crystal, symmetry, system, theory, calculated band gap Eg [eV], expt.
TiSi, "Cmmm, orthorhombic", +1.6% [001] uniaxial strain, LDA, 0.00, "unstrained TiSi (Pnma): band gap = 0 eV (metallic, no gap)"
Sc2SSeTe, -, 2D form, HSE03, 1.66, -
RuNiGe4, "R-3m, rhombohedral", biaxially strained by -1% in the (10-10) plane, PBEsol, 0.00, -
Ba2RuTaO6, "P4/mmm, tetragonal", -, HSE06, 0.00, -
Mg4Ga2O7, P63/mmc, at 16 GPa, PBEsol, 3.01, -
ordered Mg0.5Zn0.5O, "R-3m, rhombohedral", biaxially strained by -4.5% in the (0001) plane, GW (G₀W₀@PBEsol), 4.92, "Mg0.5Zn0.5O (alloy, P63mc): band gap = 4.5 eV (film)"
ScBa2TaO6, P4/mmm, P4/mmm order with 33% unlike pairs, r2SCAN, 1.46, "ScBa2TaO6 (Fm-3m): band gap = 4.66 eV (powder, diffuse reflectance)"
L12 PdAu3, "Pm-3m, cubic", -, TPSS, 0.00, -